Computed values

Calculations on LiMnSeTe (#8) (-1.5% [100] uniaxial strain) with PBEsol yield a lattice parameter a of 7.648 angstrom, a unit-cell parameter b of 3.319 angstrom, a c of 8.149 angstrom, a ρ of 4.649 g/cc, an avg. NN distance rNN of 2.503 angstrom and a shortest Se–neighbor distance in the first coordination shell of 2.433 angstrom.
Calculations on Sb (Pm-3m) with PBE+D3(BJ) yield a lattice parameter a of 3.061 angstrom, a ρ of 7.053 g/cc, an avg. NN distance rNN of 3.061 angstrom and a min. NN distance for Sb of 3.061 angstrom. Measurements on it find a = 3.16 Å (diffraction). Measurements on Sb (R-3m) find a density of 6.62 g/cm³ (as-cast).
Calculations on pilsenite (Bi4Te3) (biaxially strained by -1.5% in the (0001) plane) with PBE yield a lattice parameter a of 4.441 angstrom, a c of 43.74 angstrom, a ρ of 8.124 g/cc, an avg. NN distance rNN of 3.115 angstrom, a shortest Te–neighbor distance in the first coordination shell of 3.096 angstrom and a maximum distance from Te to its first-shell neighbors of 3.279 angstrom. As measured, unstrained Bi4Te3 (pilsenite, R-3m) has a = 4.446, c = 41.94 Å (X-ray diffraction) and a density of 8.45 g/cm³.
With r2SCAN, we obtain for Cu6Sn5 (C2/c) (-1.5% biaxial strain in the (001) plane) a lattice parameter a of 10.83 angstrom, a unit-cell parameter b of 7.172 angstrom, a c of 9.942 angstrom, a ρ of 8.470 g/cc, an avg. NN distance rNN of 2.571 angstrom and a shortest Cu–neighbor distance in the first coordination shell of 2.491 angstrom. When Cu6Sn5 (C2/c) is measured, a = 11.022, b = 7.282, c = 9.827 Å (on the paper's own axes). When unstrained Cu6Sn5 (NiAs type, P63/mmc) is measured, the density is 8.28 g/cm³.
Calculations on Co3ZnSi5 (#156) with PBE yield a lattice parameter a of 3.787 angstrom, a c of 9.585 angstrom, a ρ of 5.336 g/cc, an avg. NN distance rNN of 2.314 angstrom, a shortest Zn–neighbor distance in the first coordination shell of 2.398 angstrom and a maximum distance from Zn to its first-shell neighbors of 2.834 angstrom.
Calculations on PbCdSSe (#156) (-0.5% [11-20] uniaxial strain) with r2SCAN yield a lattice parameter a of 4.067 angstrom, a c of 7.003 angstrom, a ρ of 7.157 g/cc, an avg. NN distance rNN of 2.850 angstrom, a shortest S–neighbor distance in the first coordination shell of 2.744 angstrom and a maximum distance from S to its first-shell neighbors of 3.055 angstrom.
With r2SCAN, we obtain for ZrTa3Nb4N8 (#156) a lattice parameter a of 2.984 angstrom, a c of 22.40 angstrom, a ρ of 10.74 g/cc, an avg. NN distance rNN of 2.207 angstrom, a shortest Nb–neighbor distance in the first coordination shell of 2.177 angstrom and a maximum distance from Nb to its first-shell neighbors of 2.232 angstrom.
With PBEsol, we obtain for V2NbMoO8 (#65) (+0.8% [001] uniaxial strain) a lattice parameter a of 6.568 angstrom, a unit-cell parameter b of 6.695 angstrom, a c of 5.750 angstrom, a ρ of 5.499 g/cc, an avg. NN distance rNN of 1.944 angstrom and a shortest V–neighbor distance in the first coordination shell of 1.933 angstrom.